First-principles data

Cs2AgScF6 (space group Fm-3m) by HSE06 hybrid DFT → computed Eg^dir 5.933 eV
monoclinic hafnium(IV) oxide (space group P21/c) by WC (remark: doubtful: it includes the strain energy of another functional's geometry) → ΔHf -3.64 eV per atom; vs observed: formation enthalpy -1145 kJ/mol (298 K, Barin thermochemical tables)
B2 thorium monoarsenide by r²SCAN+D3(BJ)-ATM → ΔHf -1.28 eV per atom
GaB3P4 (space group P-43m) by PET-OMat-S (machine-learned potential) → G_VRH 97.42 GPa, VRH Young's modulus 233.1 GPa, elastic stiffness constant C11 231.4 GPa, elastic stiffness constant C12 76.20 GPa, elastic stiffness constant C44 113.4 GPa, Hill-averaged Poisson ratio 0.196
alpha-moly disilicide (space group I4/mmm) by GGA-PBEsol → density of electronic states g(E) within roughly 0.2 eV on either side of the Fermi level 0.084 states/eV per atom
InAlO3 (space group P63/mmc), under biaxial strain of +1% in the (0001) plane by GGA-PBEsol → reciprocal of the direction-averaged inverse hole effective mass 1.388 mₑ, strain-induced change in total energy 2.161 meV/atom, mean in-plane normal stress in the tension-positive convention 3.123 GPa
CuPt-type In0.5Ga0.5As, under biaxial strain of +4.5% in the (0001) plane by GGA-PBEsol → lowest q = 0 optical phonon frequency ν_opt (minus sign if imaginary) 48.06 cm⁻¹
LiMgBO3 (space group C2/c) by GGA-PBEsol (remark: doubtful) → reciprocal of the direction-averaged inverse hole effective mass 2.085 mₑ
MgRhGe3 (space group I4mm), same cell size and shape as LaRhGe3 by GGA-PBE → density of electronic states g(E) within roughly 0.2 eV on either side of the Fermi level 0.353 states/eV per atom
ordered Ge0.25Si0.75 (space group P3m1) by SCAN (remark: doubtful: it includes the strain energy of another functional's geometry) → ΔHf 0.03 eV per atom
Al3P2As (space group Imm2), +2.4% biaxial strain in the (001) plane by PBEsol+D3(BJ) → computed Eg^dir 1.490 eV
K2TaSbO6 (space group P4/mmm) by PET-OMat-S (machine-learned potential) → G_VRH 115.8 GPa, VRH Young's modulus 280.2 GPa
MnRu2NiAl4 (space group Cmmm) by SevenNet-l3i5 (machine-learned potential) → ΔHf -0.60 eV per atom
Ga3AlP3As (space group R3m), +1% biaxial strain in the (0001) plane by PET-OMAD-S+D3(BJ) (machine-learned potential) → strain-induced change in total energy 2.087 meV/atom, mean in-plane normal stress in the tension-positive convention 1.658 GPa
NiFe (space group R-3m) by GGA-PBE → net spin moment 1.61 μB/atom; vs observed: Fe0.5Ni0.5 (alloy, Fm-3m): saturation moment per atom 1.65 μB (magnetisation)
HfSnSe3Te (space group P3m1) by PBE+D3(BJ) → lattice parameter a 3.816 angstrom, unit-cell edge length c 12.42 angstrom, theoretical density 7.013 g/cc, average distance from each atom to its closest neighbor 2.731 angstrom
DyMn3CoC (space group P6/mmm) by GGA-PBE → ΔHf -0.07 eV per atom
GeWO5 (space group I4mm) by MACE-MPA-0 (machine-learned potential) → lowest q = 0 optical phonon frequency ν_opt (minus sign if imaginary) -165.3 cm⁻¹
CsP4F13 (space group I-4) by GGA-PBE → reciprocal of the direction-averaged inverse hole effective mass 4.342 mₑ
ordered ZrS1.5Se0.5, ultrathin sheet by GGA-PBEsol (remark: doubtful) → E_vac − E_CBM 5.60 eV
AgAl (space group Pm), under biaxial strain of +1.5% in the (001) plane by GGA-PBEsol → V/N 16.5 Å³ per atom; vs observed: unstrained AgAl (R-3m): volume 17.18 Å³/atom (diffraction)
SrMnNO2 (space group P4/mmm) by AM05 → V/N 11.0 Å³ per atom
SnTiSi2O8 (space group I-4m2) by rigid-ion Morse (force field) → G_VRH 85.30 GPa, VRH Young's modulus 226.3 GPa, elastic stiffness constant C11 356.1 GPa, elastic stiffness constant C12 200.5 GPa, elastic stiffness constant C13 144.5 GPa, elastic stiffness constant C33 291.0 GPa
Sc2GaN3 (space group P-3m1), +2.4% biaxial strain in the (0001) plane by LAK → V/N 11.4 Å³ per atom